DFT results

[PW91] rhombohedral GaAlPSb (R3m): mean atomic volume = 25.1 Å³/atom
[r2SCAN] orthorhombic NiCu (Cmmm), under 12 GPa pressure (remark: doubtful): N(E) within ~0.2 eV of E_F = 0.780 states/eV per atom
[CHGNet 0.3.0 (machine-learned potential)] La3Ti2N3O4 (I-4m2), -4.5% biaxial strain in the (001) plane: mean atomic volume = 13.1 Å³/atom
[PBEsol] rhodochrosite (MnCO₃) (remark: not the ground state): mean atomic volume = 10.1 Å³/atom [measured: volume 10.29 Å³/atom (295 K, diffraction)]
[PBE] monoclinic Pb₄Zn₂SeTe₅ (Pm), -2.4% (010) biaxial strain: mean atomic volume = 33.4 Å³/atom
[LAK] PbSiGe2 (Pmm2) (remark: doubtful): N(E) within ~0.2 eV of E_F = 0.045 states/eV per atom
[PBE] orthorhombic Pb₂SbPO₆ (Pmm2): average electron effective mass = 0.33 mₑ
[HSE06] FeSi-type OsSi (P2₁3): calculated E_g (direct) = 1.206 eV [measured: band gap 0.34 eV (cubic FeSi type, 300 K)]
[PBEsol] VSe₂, isolated sheet, uniaxial strain ε_xx = -0.5%, x ∥ shortest lattice vector (remark: not the ground state; doubtful): N(E) within ~0.2 eV of E_F = 0.739 states/eV per atom, spin polarization near E_F = -10.98 %, maximum spin magnetic moment on a single atom = 0.238 Bohr magnetons
[PET-OMAD-S (machine-learned potential)] Nb2CN (Imm2): ΔE_f = -0.92 eV/atom
[LDA] orthorhombic Fe₃Co₃Pt₂ (Pmmm), +2.25% [100] uniaxial strain: magnetic moment per atom = 1.60 μ_B/atom
[LDA] hexagonal NaNbSe₂ (P6₃/mmc), -1.2% (0001) biaxial strain: calculated E_g (direct) = 1.169 eV
[HSEsol] tetragonal KAgIn₂Se₄ (I-4): calculated band gap E_g = 1.33 eV
[PBE] tetragonal NaAl₂NbO₆ (P4mm): calculated band gap E_g = 0.22 eV
[PET-OMAD-S (machine-learned potential)] monoclinic Hg₆Sn₂Se₇Te (Pm): softest optical mode frequency at q = 0 (negative if unstable) = 22.19 1/cm
[PET-OMat-S+D3(BJ) (machine-learned potential)] trigonal ordered ZnSe₀.₅Te₀.₅ (P3m1), +2% (0001) biaxial strain: E_strain = 7.061 meV/atom, half-trace of the in-plane stress tensor (compression negative) = 2.135 GPa
[GLLB-SC] monoclinic Y₂O₃ (P2₁/m), under biaxial strain of +1.5% in the (010) plane, other dimensions fixed: hole effective mass m_h* harmonically averaged over directions = 1.442 mₑ
[PBE+U] hexagonal RbMg₃NiF₉ (P-6c2): magnetic moment per atom = 0.14 μ_B/atom
[PBE] rock salt CaSe: low-frequency dielectric constant = 12.5 [measured: static permittivity 7.8]
[optB88-vdW] tetragonal Pb₂ZrTaO₆ (P4/mmm), under 4 GPa pressure: N(E) within ~0.2 eV of E_F = 0.434 states/eV per atom
[RPBE] Ba2LiScO4 (P4/mmm): calculated band gap E_g = 2.06 eV
[PBE+D3+SOC] hexagonal CdSiN₂ (P-6m2): N(E) within ~0.2 eV of E_F = 0.481 states/eV per atom, Fermi velocity averaged over the Fermi surface = 3.816 10⁵ m/s
[PET-OMat-S (machine-learned potential)] Mn2PtNi5 (P4/mmm): mean atomic volume = 11.9 Å³/atom
[PBE] SnGeSiN4 (Pm), +3.6% shear strain between [010] and [001]: E_strain = 2.502 meV/atom, shear stress component = 1.673 GPa